formula  space group  case  theory  remark  result  experiment
MoTe2 (molybdenum ditelluride)  -  two-dimensional crystal  rev-vdW-DF2  -  ionization potential 5.11 eV  -
ordered Cd0.5Mg0.25Zn0.25Te  P2221, No. 17  2 + 2 superlattice  HSE06@PBE  -  calculated band gap 2.01 eV  -
AlGaPAs  R3m  1 + 1 superlattice  DFT-PBEsol  -  formation energy -0.41 eV/atom  -
AsSbSe2Te  -  two-dimensional crystal, two layers, turned 180°, Se over As  HSE03  doubtful: the k-points may have missed a band edge, or a crossing of bands  calculated band gap 0.71 eV  -
BiSbSe2Te  -  two-dimensional crystal  rVV10  -  formation energy -0.15 eV/atom  -
Zn4P2IBr  P3m1  1 + 1 superlattice  DFT (LDA)  -  V/N 22.7 Å³ per atom  -
InGaSe2  -  sheet, two layers, turned 180°, Se over a hollow  PBE+D3(BJ)  doubtful  electron affinity χ 4.34 eV  -
Ge2SeS  Pmc21  -  hybrid DFT (HSE06)  -  calculated band gap 1.48 eV  Ge2SeS (alloy, Pnma): band gap 1.38 eV (polarised absorption and photoreflectance)
ordered RhSi0.5Ge0.5  P21/c, No. 14  2 + 2 superlattice  DFT-PBEsol  -  V/N 14.2 Å³ per atom  -
Zn2TeS  Cm  -  BLYP  doubtful: it includes the strain energy of another functional's geometry  formation energy -0.61 eV/atom  -
CaCl2  -  sheet, two layers, parallel, Cl over a deeper Cl  PBEsol+D3(BJ)  -  ionization potential 8.01 eV  -
ordered Sn0.25Si0.5Ge0.25O2  P-4m2, No. 115  1 + 1 superlattice  DFT-PBEsol  -  density 2.527 g/cm3; mean nearest-neighbor separation 1.646 Å; lattice constant a 5.559 Å; length of lattice vector c 7.985 Å; average distance between Ge and its 4 nearest neighbours 1.725 Å; average distance between Sn and its 4 nearest neighbours 1.898 Å  -
VWGe2Si2  Cmmm, No. 65  -  SCAN  -  N(E) within ~0.4 eV of EF 0.329 states/eV per atom  -
ordered YTa0.5Nb0.5O4  P-1, No. 2  2 + 2 superlattice  DFT-PBEsol  -  V/N 12.1 Å³ per atom  -
ordered Mg0.5Cd0.5SiAs2  I-4, No. 82  -  DFT (r2SCAN)  -  formation energy -0.32 eV/atom  -
MoSeTe  -  two-dimensional crystal, two layers, parallel, Te over a hollow  DFT (r2SCAN)  doubtful  ionization potential 5.71 eV  -